Compound; Space group; Method; Average volume per atom [Å³ per atom]; experiment
NiAlAsSe; P4/nmm; r2SCAN+rVV10; 17.9; -
trigonal Mg2Ta2O5; No. 147; r2SCAN meta-GGA; 11.2; -
tetragonal AlPO4; No. 82; r2SCAN meta-GGA; 13.3; AlPO4 (P3121): volume = 12.89 Å³/atom (diffraction)
hexagonal RbFeSiO4; No. 173; r2SCAN+U; 16.1; -